Simulation summary

When trigonal Ti3IrCo2 (P-3m1) is calculated with PBEsol (remark: without LO-TO splitting), the highest zone-center phonon is 283 cm⁻¹. We ran PET-OMat-S (machine-learned potential) on tetragonal RhNi4 (I4/m) and found that its elastic constant C44 is 130.1 GPa, its Poisson's ratio (Hill average) is 0.302, its longitudinal speed of sound in a polycrystal is 5.818 km/s, its transverse speed of sound in a polycrystal is 3.098 km/s and its elastic Debye temperature is 455.9 K. When the (001) surface of Y2Al (Pnma) (4.7 Å film) is calculated with optB88-vdW (remark: doubtful: the average over energy may be far from the value at the Fermi level itself, and can even change the other way), the density of states within about 0.2 eV of the Fermi level is 1.128 states/eV per atom. We ran LDA on V_Ag (q = 0) (site 3 of 7) in orthorhombic ordered Ag7Sn0.5Ge0.5 (Amm2) (32-atom simulation cell) and found that its density of states within about 0.4 eV of the Fermi level is 0.291 states/eV per atom. When monoclinic VMo4(0 0 1) (C2/m) (10.7 Å thick film) is calculated with HSE06, the work function is 3.89 eV. When monoclinic Zn3Cd5Hg2Se2Te8 (Pm) is calculated with PBEsol, the volume is 30.9 Å³ per atom. We ran PBEsol on Mo_V in hexagonal Na2NbVS4 (P-6m2) (1 out of 4) and found that its theoretical widest gap near the Fermi level is 0.289 eV and its theoretical gap between filled and empty levels is 0.000 eV. We ran PET-OMat-S (machine-learned potential) on monoclinic Sc5AsTe5(1 0 0) (C2/m) (12.0 Å thick film) and found that its surface energy is 0.83 J/m². We ran MACE-MPA-0 (machine-learned potential) on orthorhombic HfZr5In6 (Immm) and found that its volume is 22.1 Å³ per atom. When rhombohedral ZnCd3STe3 (R3m) is calculated with mTASK, the hole mass (harmonic mean over directions) is 0.354 m_e. When Pb_Bi in a sheet of NiBi2F8 (1 out of 6) is calculated with r²SCAN+rVV10 (remark: not the ground state), the ionization energy is 7.87 eV. When orthorhombic TaTi4Pt3 (Cmmm) is calculated with PBEsol, the density of states within about 0.4 eV of the Fermi level is 1.199 states/eV per atom and the energy of mixing from Ta5Pt3 and Ti5Pt3 in the Cmmm structure is 2.788 meV/atom. We ran HSE06 on Mn substituting for Ta in Ba2LaTaO6 (R-3) (1 in 4) and found that its theoretical widest gap near the Fermi level is 3.331 eV, its theoretical gap between filled and empty levels is 0.000 eV, its net spin moment of the cell is 2 μB and its largest spin moment on one atom is 3.136 μB. We ran N12 on I substituting for Br (next to 2 Th) in a sheet of SrThBr6 (1 in 24) (remark: doubtful) and found that its ionization energy is 6.22 eV. We ran r2SCAN on the (11-20) surface of SrZnOTe (P63mc) (8.3 Å film) and found that its ionization energy is 4.98 eV. When V_Ti (q = 0) in rhombohedral TiMo2Si2C5 (R3m) (40-atom host supercell, chemical potentials taken from the elemental phases) is calculated with r2SCAN, the formation energy is 5.24 eV. When monoclinic ordered SrAl0.75In0.25 (Pm) is calculated with PET-OMat-S (machine-learned potential), the formation energy is -0.20 eV per atom. When trigonal CoNi3Cu2(11-20) (P3m1) (7.4 Å thick film) is calculated with r2SCAN, the mean distance to the nearest neighbour is 2.383 Å, the distance between the film's outermost nuclei is 6.185 Å and the shortest distance between two atoms is 2.334 Å. We ran LDA on the (11-20) surface of LaNiGe (P63/mmc) (6.2 Å film) (remark: doubtful: it includes the strain energy of another functional's geometry) and found that its surface energy is 1.51 J/m². When tetragonal Sc3CuAl2(1 0 1) (P4/mmm) (6.1 Å thick film) is calculated with HSE06, the density of states within about 0.2 eV of the Fermi level is 0.575 states/eV per atom. We ran HISS on monoclinic Au7Ag2In2(1 1 0) (C2/m) (18.6 Å thick film) and found that its work function is 4.44 eV. When monoclinic Sr3Zn2Sn4(1 1 0) (C2/m) (8.7 Å thick film) is calculated with HSE06, the work function is 3.24 eV. When triclinic SiCO4 (P1) is calculated with PBEsol (remark: doubtful), the hole mass (harmonic mean over directions) is 3.986 m_e. We ran r2SCAN on Ga_Ca (q = 0) in tetragonal Ca2ZnGa7 (P-4m2) (30-atom simulation cell) and found that its density of states within about 0.4 eV of the Fermi level is 0.244 states/eV per atom. When tetragonal Sc5Co4Cu(1 1 0) (P4/mmm) (4.3 Å thick film) is calculated with HSE06, the work function is 3.10 eV. When V_Sn (q = 0) (site 1 of 3) in triclinic TiSn3S5Se3 (P1) (24-atom host supercell, chemical potentials taken from the elemental phases) is calculated with optB88-vdW (remark: doubtful: it includes the strain energy of another functional's geometry), the formation energy is 2.61 eV. We ran MS-PBEl on Si_As (site 2 of 2) in tetragonal In4PAs2Sb (I-4) (1 out of 8) (remark: doubtful: it includes the strain energy of another functional's geometry) and found that its substitution energy is 1.60 eV. We ran PET-MAD-S 1.6+D3(BJ) (machine-learned potential) on monoclinic Al3In3Ga2P2As6 (Cm) and found that its volume is 23.8 Å³ per atom. We ran r2SCAN on Zn substituting for In (site 1 of 2) in In2Al4N5As (P3m1) (1 in 6) and found that its lattice constant a is 3.327 Å, its lattice constant c is 16.97 Å, its mean distance from the doped site to its 4 nearest neighbours is 2.034 Å and its change in volume per atom is -2.028 %. We ran MS0 on Ru_Be in β-BeO (1 out of 16) (remark: doubtful) and found that its theoretical widest gap near the Fermi level is 1.964 eV. Experiment gives undoped BeO (wurtzite, P63mc) a band gap of 10.6 eV. When the (010) surface of Hf3Ti2C2N3 (Imm2) (8.9 Å film) is calculated with HSE06, the work function is 2.63 eV. We ran LDA on As_P in tetragonal Ag2CuPS4 (I-4) (1 out of 4) (remark: doubtful: it includes the strain energy of another functional's geometry) and found that its substitution energy is 0.88 eV.